First-principles data

HSE gives B3O3N (R32, No. 155) a cell volume per atom of 10.0 Å³/atom.
In experiments on VO2 (P21/c), the volume is 9.79 Å³/atom (diffraction). r²SCAN predicts that VO2 (P21/c) has a cell volume per atom of 11.0 Å³/atom.
In experiments on CoReB (Pnma), the volume is 9.94 Å³/atom (diffraction). r²SCAN predicts that CoReB (Pnma, No. 62) (non-spin-polarized) has a cell volume per atom of 9.8 Å³/atom.
r2SCAN+U gives Ni2SrBa6O9 (I4mm, No. 107) a cell volume per atom of 18.2 Å³/atom.
r2SCAN+U predicts that ZrNi3Y4O14 (R-3m, No. 166) has a cell volume per atom of 11.3 Å³/atom.
r²SCAN predicts that CdGd2O4 (Fd-3m, No. 227) has a cell volume per atom of 16.1 Å³/atom.
r²SCAN gives Mo2SrO7 (P2_1/c, No. 14) a cell volume per atom of 15.8 Å³/atom.
r²SCAN predicts that CuRh3La2Ge4 (P-4m2, No. 115) has a cell volume per atom of 18.6 Å³/atom.
r²SCAN gives MnPd8 (I4/mmm) a cell volume per atom of 14.9 Å³/atom.
r2SCAN+rVV10 gives Cu3K2Se3 (P6_3/mcm, No. 193) a cell volume per atom of 26.2 Å³/atom.
r2SCAN+rVV10 gives TlB4N4 (P2/m, No. 10) a cell volume per atom of 12.4 Å³/atom.
GGA-PBEsol gives Hg2TlO3 (Pmmn, No. 59) a cell volume per atom of 16.9 Å³/atom.
Experiment gives TeO2 (P41212) a volume of 14.70 Å³/atom (diffraction). HSE predicts that TeO2 (tellurium dioxide) (P3_121, No. 152) has a cell volume per atom of 16.1 Å³/atom.
r2SCAN+rVV10 predicts that Be3HgF6 (Cm, No. 8) (non-spin-polarized) has a cell volume per atom of 16.9 Å³/atom.
HSE predicts that V3Ta3Bi2S12 (Amm2, No. 38) has a cell volume per atom of 20.4 Å³/atom.
r2SCAN+rVV10 predicts that InGa3 (Cmcm) has a cell volume per atom of 20.0 Å³/atom.
r²SCAN gives Sr2LaGaV2O9 (P-3m1) (no spin) a cell volume per atom of 11.4 Å³/atom.
r²SCAN gives Cs2LuGaO4 (P1) a cell volume per atom of 21.8 Å³/atom.
r²SCAN predicts that Al4Ag6SrGe2O12 (Cm, No. 8) has a cell volume per atom of 12.4 Å³/atom.
r²SCAN gives HfNi2Te2 (Pnma, No. 62) a cell volume per atom of 21.5 Å³/atom.
r²SCAN predicts that Fe5Lu9C9 (P2_1/m, No. 11) has a cell volume per atom of 14.3 Å³/atom.
In experiments on MgH2 (P42/mnm), the volume is 10.27 Å³/atom (diffraction). r²SCAN gives MgH2 (Pa-3) a cell volume per atom of 9.1 Å³/atom.
Measurements on GaAsO4 (P3121) find a volume of 13.61 Å³/atom (173 K, diffraction). r²SCAN gives GaAsO4 (Cmmm) a cell volume per atom of 9.5 Å³/atom.
r2SCAN+U gives Ta3MgCu4O12 (R3, No. 146) a cell volume per atom of 10.8 Å³/atom.